1. HfZr₂CN₂ (I4/mmm): MACE-MPA-0 (machine-learned potential) C44 144.8 GPa, Voigt-Reuss-Hill Poisson ratio ν_VRH 0.240, longitudinal wave speed cL in a polycrystal 7.345 km s⁻¹, vt (polycrystal) 4.297 km s⁻¹, Debye temperature derived from elastic moduli 615.3 K
2. indium mononitride (Cmc2₁): PET-OMAD-S (machine-learned potential) C44 42.78 GPa, Voigt-Reuss-Hill Poisson ratio ν_VRH 0.333, longitudinal wave speed cL in a polycrystal 5.305 km s⁻¹, vt (polycrystal) 2.654 km s⁻¹, Debye temperature derived from elastic moduli 355.3 K [experiment: InN (P63mc): Debye temperature 660 K (calorimetric, fit over narrow temperature range, heat capacity Debye fit)]
3. Al₂AuCo (Fm3̄m): r²SCAN C44 83.03 GPa, Drude ħω_p (rms average over x, y and z) 5.992 eV, direction-averaged resistivity scaling figure of merit (ρ0λ) 8.242 10⁻¹⁶ Ω m², Voigt-Reuss-Hill Poisson ratio ν_VRH 0.420
4. YAg (Pm-3m): GGA-PBEsol C44 38.44 GPa, Voigt-Reuss-Hill Poisson ratio ν_VRH 0.310, longitudinal wave speed cL in a polycrystal 4.084 km s⁻¹, vt (polycrystal) 2.141 km s⁻¹, Debye temperature derived from elastic moduli 250.7 K [experiment: C44 37.2 GPa (300 K, experiment quoted from Morris et al. 2004)]
5. ScNi2Ga (Fm-3m): DFT-LDA C44 79.08 GPa, Voigt-Reuss-Hill Poisson ratio ν_VRH 0.343, longitudinal wave speed cL in a polycrystal 5.636 km s⁻¹, vt (polycrystal) 2.756 km s⁻¹, Debye temperature derived from elastic moduli 394.4 K
6. Al₄PN₃ (R3m): PET-OMat-S (machine-learned potential) C44 69.14 GPa, Voigt-Reuss-Hill Poisson ratio ν_VRH 0.264, empirically predicted hardness HV 11.89 GPa, longitudinal wave speed cL in a polycrystal 9.079 km s⁻¹, vt (polycrystal) 5.143 km s⁻¹, Debye temperature derived from elastic moduli 731.4 K
7. SnPb₂S₃ (I4/mmm): GGA-PBEsol C44 18.94 GPa, Voigt-Reuss-Hill Poisson ratio ν_VRH 0.269, longitudinal wave speed cL in a polycrystal 3.848 km s⁻¹, vt (polycrystal) 2.162 km s⁻¹, Debye temperature derived from elastic moduli 245.0 K
8. Ge₃Si (P3m1), -4.5% biaxial strain in the (0001) plane: GGA-PBEsol C44 37.21 GPa, E_strained − E_unstrained 56.30 meV/atom, avg. in-plane stress (+ = tension) -9.793 GPa, Voigt-Reuss-Hill Poisson ratio ν_VRH 0.289, longitudinal wave speed cL in a polycrystal 5.790 km s⁻¹, vt (polycrystal) 3.155 km s⁻¹
9. SnPd₂Li (Fm3̄m): DFT-LDA C44 64.72 GPa, Voigt-Reuss-Hill Poisson ratio ν_VRH 0.418
10. wurtzite aluminium antimonide (P6₃mc): PET-OMAD-S (machine-learned potential) C44 23.04 GPa, Voigt-Reuss-Hill Poisson ratio ν_VRH 0.281, empirically predicted hardness HV 4.047 GPa, longitudinal wave speed cL in a polycrystal 4.556 km s⁻¹, vt (polycrystal) 2.514 km s⁻¹, Debye temperature derived from elastic moduli 271.1 K [experiment: AlSb (F-43m): Poisson's ratio 0.26 (polycrystal, 298 K), Knoop hardness 4 GPa, longitudinal speed of sound 4.85 km/s (298 K), transverse speed of sound 2.84 km/s, Debye temperature 292 K]
11. zirconium silicon selenide (P4/nmm): GGA-PBEsol C44 88.57 GPa, Voigt-Reuss-Hill Poisson ratio ν_VRH 0.217, longitudinal wave speed cL in a polycrystal 6.092 km s⁻¹, vt (polycrystal) 3.663 km s⁻¹, Debye temperature derived from elastic moduli 459.8 K
12. Zr₂HfC₃ (I4/mmm): PET-OMAD-S (machine-learned potential) C44 114.5 GPa, Voigt-Reuss-Hill Poisson ratio ν_VRH 0.236, longitudinal wave speed cL in a polycrystal 6.945 km s⁻¹, vt (polycrystal) 4.084 km s⁻¹, Debye temperature derived from elastic moduli 579.7 K
13. InB₃N₄ (P4̄3m): GFN1-xTB (tight binding) C44 142.7 GPa, Voigt-Reuss-Hill Poisson ratio ν_VRH 0.287, empirically predicted hardness HV 18.65 GPa, longitudinal wave speed cL in a polycrystal 8.970 km s⁻¹, vt (polycrystal) 4.901 km s⁻¹, Debye temperature derived from elastic moduli 806.8 K
14. magnesium monosulfide (P6₃mc): PET-OMAD-S (machine-learned potential) C44 15.33 GPa, Voigt-Reuss-Hill Poisson ratio ν_VRH 0.364, longitudinal wave speed cL in a polycrystal 6.121 km s⁻¹, vt (polycrystal) 2.830 km s⁻¹, Debye temperature derived from elastic moduli 336.0 K
15. ScYN₂ (P4̄m2): PET-OMat-S+D3(BJ) (machine-learned potential) C44 56.55 GPa, Voigt-Reuss-Hill Poisson ratio ν_VRH 0.370, longitudinal wave speed cL in a polycrystal 6.507 km s⁻¹, vt (polycrystal) 2.959 km s⁻¹, Debye temperature derived from elastic moduli 393.6 K
16. face-centered cubic technetium: GGA-PBEsol C44 177.9 GPa, Drude ħω_p (rms average over x, y and z) 10.63 eV, direction-averaged resistivity scaling figure of merit (ρ0λ) 3.434 10⁻¹⁶ Ω m², Voigt-Reuss-Hill Poisson ratio ν_VRH 0.303, longitudinal wave speed cL in a polycrystal 6.711 km s⁻¹, vt (polycrystal) 3.568 km s⁻¹ [experiment: Tc (hcp, P63/mmc): Poisson's ratio 0.316 (polycrystal, 78 K), longitudinal speed of sound 6220 m/s (polycrystal, 298 K), transverse speed of sound 3270 m/s (polycrystal, 298 K)]